compound, symmetry, theory, remark, calculated band gap [eV], experiment
perovskite NdGaO3, -, hybrid DFT (HSE06), 4f levels left out, 5.59, band gap 3.8 eV (single crystal)
Ca4Nb2O9, P21/c, hybrid DFT (HSE06), -, 4.95, -
LuSc15In16S48, P1, HSE06+D3, -, 2.62, -
K2Y4Cu4Se9, C2/m, r2SCAN+rVV10, -, 0.89, -
Sm2SeS2, Immm, hybrid DFT (HSE06), 4f levels left out, 2.62, -
zincblende ZnS, -, DD-r2SCANH with spin-orbit coupling, -, 3.97, "band gap 3.68 eV (cubic, 298 K)"
FeHf14ZrO32, P1, r2SCAN0, -, 2.37, -
Ni2AuSn4, R-3m, DFT (r2SCAN), -, 0.00, -
beta-Hf2O(PO4)2, -, hybrid DFT (HSE06), -, 6.74, -
Zn3InGaO6, R3m, HSE06 with spin-orbit coupling, -, 2.79, "Zn3InGaO6 (amorphous): optical gap 2.95 eV (298 K, nominal target composition, film Zn content differs, Tauc plot)"
La7Cu16NiO32, P1, r2SCANh, -, 1.02, -
CuCd2GaSe4, I-42m, DD-r2SCANH with spin-orbit coupling, -, 1.32, -
Sn4Se3S, Pmn21, hybrid DFT (HSE06), -, 1.04, "Sn4Se3S (alloy, Pnma): band gap 0.99 eV (77 K)"
Li3Bi3Si2O10, Pc, DD-r2SCANH with spin-orbit coupling, -, 4.97, -
Pb8HfTi7O24, Pm-3m, hybrid DFT (HSE06), -, 2.80, -
MoZn7, Fm-3m, revTPSS, -, 0.00, -
NaSmTe2, R-3m, hybrid DFT (HSE06), 4f levels left out, 1.74, -
In2TeS5, P1, an optimally tuned hybrid with spin-orbit coupling, -, 2.88, -
Sr4Cr3O9, P3, hybrid DFT (HSE06), -, 1.34, -
Sc15InTa16O64, C2, hybrid DFT (HSE06), -, 5.72, -
Nowotny–Juza LiMgAs, -, G0W0 with spin-orbit coupling, -, 2.45, -
Sr5Al2F16, Ccce, hybrid DFT (HSE06), -, 9.38, -
vacancy-ordered double perovskite Cs2TiCl6, -, hybrid DFT (HSE06), -, 3.57, "Cs2TiCl6 (Fm-3m): optical gap 2.54 eV (film, optical absorption onset)"
NaBiO2, C2/c, hybrid DFT (HSE06), -, 1.88, -
MgO, -, hybrid DFT (HSE06), -, 6.61, "band gap 7.8 eV (rock-salt, approximate)"
Na2Cd3Cl8, R-3m, hybrid DFT (HSE06), -, 5.09, -
Sm2CoGa8, P4/mmm, DFT (PBEsol), 4f levels left out, 0.00, -
Co10Ge3O16, R-3m, hybrid DFT (HSE06), -, 3.31, -
Ti16Sn3VO40, P1, hybrid DFT (HSE06), -, 3.19, -
Mg3PdCu, P213, r2SCAN+rVV10, -, 0.00, -
Sr3Pd4P4, Pmmm, DFT (r2SCAN), -, 0.00, -
CaFe2O4-type CaGa2O4, -, hybrid DFT (HSE06), -, 5.08, -